At the DFT-PBEsol level, zinc-blende indium monoantimonide in F-43m (+3% biaxial strain in the (001) plane) shows a volume of 35.5 Å³ per atom. Measurements on unstrained InSb (F-43m) find a volume of 33.85 Å³/atom (diffraction).